DFT results

DFT-r2SCAN run on tetragonal Ir4TiMg3 (P4/mmm, #123) finished: ρ(300 K) = 4.9 μΩ cm
GW (G0W0@HSE06) run on hexagonal zinc oxide (P6_3/m, #176) finished: computed electronic band gap = 3.41 eV [experiment: ZnO (P63mc): band gap 3.3 eV (298 K)]
rVV10 run on t-selenium, +2% [0001] uniaxial strain finished: lowest Γ-point phonon frequency excluding acoustic modes (imaginary reported as negative) = 112.1 cm⁻¹, Tr(κ_L)/3 at room temperature = 2.803 W/(m K), κ_L (⊥ c, 300 K) = 1.643 W/(m K), lattice thermal conductivity κ_L along c at room temperature = 5.123 W/(m K), κ_l,avg (300 K, no isotope scattering) = 2.868 W/(m K) [experiment: unstrained Se (P3221): thermal conductivity 4.52 W/(m K) (along c, 300 K, recommended value from a compilation of measurements); unstrained Se (gray (trigonal), P3121): thermal conductivity 1.37 W/(m K) (in the basal plane, 273 K); unstrained Se (hexagonal, P3121): thermal conductivity 0.02 W/(cm K), or 2 W/(m K) (300 K)]
BEEF-vdW run on RhPdZnGa (P4mm) (remark: doubtful) finished: Drude plasma energy ħω_p along the c axis = 4.442 eV
DFT (LDA) run on rhombohedral PtSnTiS6 (R3, #146), +2.4% biaxial strain parallel to (0001), zero out-of-plane strain finished: mean in-plane normal stress in the tension-positive convention = 3.280 GPa
PET-MAD-S 1.6 (machine-learned potential) run on tetragonal CuAgV2 (P4mm, #99) finished: incompressibility = 148 GPa
r²SCAN-L run on MoIr3 (P63/mmc), +1.5% biaxial strain in the (0001) plane, other dimensions held finished: computed electronic band gap = 0.00 eV
HSE03+SOC run on orthorhombic PtAsS (Pmn2_1, #31) finished: DOS within ~0.2 eV of E_F = 0.515 states/eV per atom
SevenNet-l3i5 (machine-learned potential) run on tetragonal PbMgLi2Se4 (I-4, #82) finished: isotropic shear modulus μ (Hill approximation) = 10.80 GPa, modulus of elasticity (Hill average) = 28.59 GPa, C11 = 36.90 GPa, C12 = 20.70 GPa, C13 = 23.17 GPa, C33 = 35.57 GPa
PBEsol+DMFT run on 1T-palladium diselenide (P-3m1, #164), +2% [0001] uniaxial strain finished: maximum long-time d-shell magnetic moment in the paramagnetic phase = 0.032 μ_B, maximum instantaneous local moment of a d shell = 0.966 μ_B, quasiparticle mass enhancement factor m*/m_b = 1.036
DFT-r2SCAN run on Mn4GaAl (Cmmm) finished: a-axis lattice constant = 3.928 Å, unit cell dimension b = 8.812 Å, c = 3.928 Å, ρ = 7.729 g/cm3, average nearest-neighbour interatomic distance = 2.398 Å
DFT-r2SCAN run on Si2CGe (Fmm2) finished: V/N = 16.4 Å3/atom